First-principles data

Crystal & Symmetry & Case & Theory & Remark & Result & experiment \\
\hline
Sr₂BiTaO₆ & I4/m & - & PBE & - & hole conductivity effective mass (directional harmonic mean) 0.472 mₑ & - \\
GaBAsSb & R3m & - & PBE+D3 & - & hole conductivity effective mass (directional harmonic mean) 0.138 mₑ; shear modulus (VRH average) 57.25 GPa; isotropic Young's modulus in the Voigt–Reuss–Hill (VRH) scheme 137.1 GPa; C11 156.5 GPa; C12 34.44 GPa & - \\
In₂Ga₅AlN₈ & P3m1 & - & PW91 & - & hole conductivity effective mass (directional harmonic mean) 0.563 mₑ & - \\
HfZrSi₂O₈ & I4̄m2 & (110) plane strained biaxially by -0.5% & PBE & - & hole conductivity effective mass (directional harmonic mean) 2.277 mₑ; strain energy 0.627 meV/atom; average in-plane stress (σ_xx + σ_yy)/2 (tensile > 0) -1.622 GPa & - \\
rock-salt GaN & Fm3̄m & uniaxial [111] strain of +1.6% & r²SCAN & - & hole conductivity effective mass (directional harmonic mean) 0.644 mₑ; strain energy 3.841 meV/atom; tension-positive uniaxial stress 8.219 GPa & unstrained GaN (hexagonal, P63mc): hole mass 0.8 m_e (300 K) \\
YTaO₄ & P2₁ & (001) plane strained biaxially by +1% & PBEsol & - & hole conductivity effective mass (directional harmonic mean) 2.071 mₑ; strain energy 2.423 meV/atom; average in-plane stress (σ_xx + σ_yy)/2 (tensile > 0) 3.525 GPa & - \\
PbGeSi₄N₈ & I4̄ & - & GFN1-xTB (tight binding) & - & hole conductivity effective mass (directional harmonic mean) 1.926 mₑ; shear modulus (VRH average) 77.92 GPa; isotropic Young's modulus in the Voigt–Reuss–Hill (VRH) scheme 201.2 GPa; C11 238.2 GPa; C12 128.5 GPa & - \\
SiO₂ & P6₂22 & (0001) in-plane biaxial strain of +3%, no out-of-plane cell relaxation & optB88-vdW & doubtful & hole conductivity effective mass (directional harmonic mean) 2.622 mₑ & - \\
ZrCoAs & F4̄3m & - & r²SCAN & - & hole conductivity effective mass (directional harmonic mean) 1.167 mₑ; shear modulus (VRH average) 90.56 GPa; isotropic Young's modulus in the Voigt–Reuss–Hill (VRH) scheme 229.6 GPa; C11 299.6 GPa; C12 97.11 GPa & - \\
ScZnAlO₄ & R3m & - & AM05 & doubtful & hole conductivity effective mass (directional harmonic mean) 1.787 mₑ & - \\
ZnAl₂O₄ spinel & Fd3̄m & (001) plane strained biaxially by +1.5% & GLLB-SC & doubtful & hole conductivity effective mass (directional harmonic mean) 1.008 mₑ & - \\
O3-type NaCoO₂ & - & +3% strain along [11̄00], no Poisson relaxation & WC & doubtful & hole conductivity effective mass (directional harmonic mean) 4.828 mₑ & - \\
Cd₃HgTe₄ & R3m & - & r²SCAN & - & hole conductivity effective mass (directional harmonic mean) 0.127 mₑ & - \\
chalcopyrite CuAlS₂ & I4̄2d & uniaxial [100] strain of +1.5% & PBE & - & hole conductivity effective mass (directional harmonic mean) 0.731 mₑ; strain energy 0.765 meV/atom; tension-positive uniaxial stress 0.915 GPa & unstrained CuAlS2 (I-42d): hole mass 1.1 m_e (single crystal, heavy holes, topmost valence band V1, from exciton translation mass 1.0-1.3, exciton reflectivity analysis) \\
SiGe₅N₈ & Pm & (001) plane strained biaxially by +0.8% & r²SCAN & doubtful & hole conductivity effective mass (directional harmonic mean) 1.671 mₑ & - \\
B1 NaH & - & uniaxial [001] strain of -1.2% & PBEsol & doubtful & hole conductivity effective mass (directional harmonic mean) 1.398 mₑ & - \\
Pb2SnTiO6 & P4mm & - & mBJ & - & hole conductivity effective mass (directional harmonic mean) 0.833 mₑ & - \\
TiSi₄C₅ & R3m & - & GFN1-xTB (tight binding) & - & hole conductivity effective mass (directional harmonic mean) 1.375 mₑ & - \\
Cu2S & Pn-3m & - & PBEsol & - & hole conductivity effective mass (directional harmonic mean) 0.469 mₑ & Cu2S (γ): hole mass 0.58 m_e (single crystal, 300 K, thermoelectric power) \\
Hf₂GeSiO₈ & I4̄ & (110) plane strained biaxially by +2.4% & PBE & doubtful & hole conductivity effective mass (directional harmonic mean) 1.494 mₑ & - \\
SrSnHf₂O₆ & P4/mmm & - & PBEsol & doubtful & hole conductivity effective mass (directional harmonic mean) 1.465 mₑ & - \\
Mg₂SnSiN₄ & C2 & (001) plane strained biaxially by +3.6% & PBE & - & hole conductivity effective mass (directional harmonic mean) 5.169 mₑ; strain energy 24.95 meV/atom; average in-plane stress (σ_xx + σ_yy)/2 (tensile > 0) 8.683 GPa & - \\
2H-WSe₂ & - & (0001) plane strained biaxially by +0.5% & GLLB-SC & - & hole conductivity effective mass (directional harmonic mean) 0.829 mₑ & WSe2 (monolayer, P63/mmc): hole mass 0.45 m_e (monolayer, temperature dependence of Shubnikov-de Haas oscillation amplitude) \\
tausonite (SrTiO₃) & - & uniaxial [110] strain of +2.4% & r²SCAN & - & hole conductivity effective mass (directional harmonic mean) 1.212 mₑ & - \\
RuO₄ & C2/c & (100) plane strained biaxially by +1.5% & r²SCAN & doubtful & hole conductivity effective mass (directional harmonic mean) 4.277 mₑ & - \\
SnZnO₂ & C2/m & - & r²SCAN & doubtful & hole conductivity effective mass (directional harmonic mean) 1.611 mₑ & - \\
SrMg2Sb2 & P-3m1 & - & PBE+D3(BJ) & - & hole conductivity effective mass (directional harmonic mean) 0.220 mₑ & - \\
TaNO & C2/m & +1.6% strain along [001], no Poisson relaxation & PBEsol & doubtful & hole conductivity effective mass (directional harmonic mean) 1.080 mₑ & - \\
SnGeSi₂O₈ & Cmm2 & - & PBEsol & - & hole conductivity effective mass (directional harmonic mean) 1.377 mₑ & - \\
GaB₃N₂P₂ & P3m1 & - & PBE & - & hole conductivity effective mass (directional harmonic mean) 0.397 mₑ & - \\
Ge2SSe & - & sheet & PBEsol & - & hole conductivity effective mass (directional harmonic mean) 0.173 mₑ; average in-plane Young's modulus of the sheet 40.72 N/m & - \\
SiC & P3m1 & (101̄0) in-plane biaxial strain of +3%, no out-of-plane cell relaxation & PBE & - & hole conductivity effective mass (directional harmonic mean) 0.564 mₑ; strain energy 29.67 meV/atom; average in-plane stress (σ_xx + σ_yy)/2 (tensile > 0) 14.87 GPa & unstrained SiC (6H, P63mc): hole mass 1 m_e \\